Y2Co2Cu (Immm)
functional: HSE06 hybrid DFT
remark: doubtful: the cell isn't fully relaxed
theoretical band-gap energy: 0.00 eV

kesterite CdCu2GeS4 (I-4, No. 82)
functional: MS0
ΔHf: -0.39 eV atom⁻¹

In5As3Sb2 (R3m)
functional: HISS
theoretical smallest valence-to-conduction band gap at the same k-point: 0.153 eV
observed: InAs0.6Sb0.4 (random alloy without CuPt ordering, F-43m): band gap = 0.12 eV (film, 13 K, photoluminescence)

Ag5Sr (F-43m, No. 216), under 0.5 GPa
functional: OFR2
remark: doubtful
density of states within about 0.2 eV of the Fermi energy: 0.493 states/eV per atom